DFT results

rocksalt indium(III) nitride (No. 225), +2.25% shear strain between [110] and [001] by GFN1-xTB (tight binding) → lowest zone-center optical phonon frequency (negative if imaginary) 254.1 1/cm
Nb₂Pd₃Pt (No. 25) by BLYP → volume 17 Å³/atom
titanium aluminide (No. 62) by HSE06 (remark: doubtful: it includes the strain energy of another functional's geometry) → ΔEf -0.4 eV/atom [experiment: TiAl (P4/mmm): formation enthalpy = -75.32 kJ/mol]
hexagonal tungsten disilicide (No. 180), -1% biaxial strain in the (10-10) plane by PET-MAD-S 1.6+D3(BJ) (machine-learned potential) → volume 13 Å³/atom [experiment: unstrained WSi2 (I4/mmm): volume = 13.48 Å³/atom (diffraction)]
CdSe₄SnZn (No. 82), +2% biaxial strain in the (001) plane by LDA → computed E_gap 0.7 eV
aluminium vanadate (No. 216) by PBEsol+U → lowest zone-center optical phonon frequency (negative if imaginary) -57.60 1/cm
tellurium disulfide (No. 166), +1.2% uniaxial strain along [11-20] by HSEsol → computed E_gap 0.6 eV
Au₂F₈Zn (No. 12) by rVV10 → ΔEf -1.5 eV/atom
RhRuScZr (No. 216) by PET-OMat-S (machine-learned potential) → ΔEf -0.8 eV/atom
MoO₈V₂ (No. 35), +2% uniaxial strain along [001], other dimensions held by r2SCAN → energy relative to the unstrained structure 0.688 meV per atom, stress along the uniaxial loading direction (positive for tension) 0.786 GPa
AgIn2NiBiSb (C2) by r2SCAN → cell length a 5.634 Å, b-axis lattice constant 9.934 Å, c-axis lattice parameter 5.427 Å, ρ 9.146 g/cm^3, average nearest-neighbor distance 2.864 Å, lattice parameter β (conventional cell) 119.7 deg
Ti4IrAg (P4/mmm) by vdW-DF2 → computed E_gap 0.0 eV
Au₂In (No. 227) by PBEsol (remark: without LO-TO splitting) → top zone-centre optical mode 214 1/cm
NZr₂ (No. 141), +1.5% biaxial strain in the (001) plane by HSE06 → computed E_gap 0.0 eV
SSeTe₂Zn₄ (No. 8) by Stillinger-Weber (force field) (remark: without LO-TO splitting) → top zone-centre optical mode 408 1/cm
CdO₄Sn₂Zn (No. 6) by HSE06 → volume 16 Å³/atom